Calculated properties

| Crystal | Symmetry | Case | Method | Result | observed |
|---|---|---|---|---|---|
| chalcopyrite magnesium silicon arsenide | - | temperature: 300 | hybrid DFT (HSE06) | phonon thermal conductivity in the direction of highest conductivity at 300 K from HSE06 Boltzmann transport calculations 20.07 W m-1 K-1; average isotopically pure lattice thermal conductivity at 300 K (BTE, HSE06) 20.25 W m-1 K-1; four-phonon scattering rate normalized to the total rate for heat-carrying phonons at 300 K (BTE at the HSE06 level) 10.5 %; mean free path above which phonons carry half of the heat at 300 K (Boltzmann transport, HSE06) 228.6 nm; 300 K lattice thermal conductivity (LTC) along a from the Peierls–Boltzmann equation using HSE06 20.07 W m-1 K-1; lattice thermal conductivity along the b axis at 300 K from the Boltzmann transport equation with HSE06 20.07 W m-1 K-1 | - |
| ordered CdTe0.8S0.2 | R3m, no. 160 | - | r2SCAN+rVV10 | mass per unit volume 5.62 g cm⁻³; decomposition energy (negative if stable) 32 meV/atom; E_coh 2.50 eV/atom | - |
| ordered SrSe0.75S0.25 | R-3m, no. 166 | - | AMSET without the carriers' screening of phonons (r2SCAN's bands fitted to HSE06's, with spin-orbit coupling) | relative contribution of polar optical phonons to hole scattering in the pure crystal at 600 K 98 %; p-type power factor anisotropy at 600 K (AMSET, best-axis peak over worst-axis value at the same doping) 4.5; doping-optimised p-type AMSET power factor along the most favourable axis at 600 K 3.2 μW/(cm K²); AMSET electrical conductivity at 600 K for a hole concentration of 10¹⁹ cm⁻³ 6 S/cm; hole drift mobility μ computed using AMSET at a carrier density of 10¹⁹ cm⁻³ and 600 K 4 cm2/V·s | - |
| Gd3Ni6Si2 | Im-3m | - | DFT (r2SCAN) | average volume per atom 15.3 Å3/atom | - |
| Cd2ZnS3 | Cc, no. 9 | - | phonons at Γ and the response to a field (r2SCAN+rVV10) | total (electronic + ionic) dielectric constant passed to AMSET 8.9; effective polar optical phonon energy ħω_po 38 meV | - |
| ZrSiPo | P4/nmm, no. 129 | - | DFT (r2SCAN) | heat of formation -0.71 eV/atom | - |
| Sr3Al2As4 | C2/c, no. 15 | - | an optimally tuned hybrid (PBE-based, with a spin-orbit correction) | calculated difference between the minimum direct gap and the fundamental gap with the optimally tuned hybrid functional 0.00 eV | - |
| Ag2CdSiSe4 | I-42m, no. 121 | - | phonons at Γ and the response to a field (r2SCAN) | total (electronic + ionic) dielectric constant passed to AMSET 10.3; effective polar optical phonon energy ħω_po 21 meV | - |
| ZrTiN | I41md | - | r2SCAN, quasi-harmonic to first order | r2SCAN-calculated average linear thermal expansivity at T = 300 K 5.3 10⁻⁶/K; average linear thermal expansion coefficient from 300 to 1000 K calculated with r2SCAN 6.23 10⁻⁶/K; mode-averaged Grüneisen parameter at 300 K calculated with the r²SCAN functional 1.15; isochoric temperature derivative of pressure at 300 K from r2SCAN 2.69 MPa/K | - |
| La2N2S | C2/c, no. 15 | - | DFT (r2SCAN) | rigidity modulus 55 GPa; Young modulus 137 GPa | - |
| Te2SeO7 | Pmn2_1, no. 31 | - | DFT (r2SCAN) | mass per unit volume 4.73 g cm⁻³; decomposition energy (negative if stable) 23 meV/atom; E_coh 3.58 eV/atom | density = 4.85 g/cm³ (X-ray diffraction) |
| MgMoTeO6 | P21212 | - | r2SCAN+rVV10 | average volume per atom 12.9 Å3/atom | volume = 13.12 Å³/atom (296 K, diffraction) |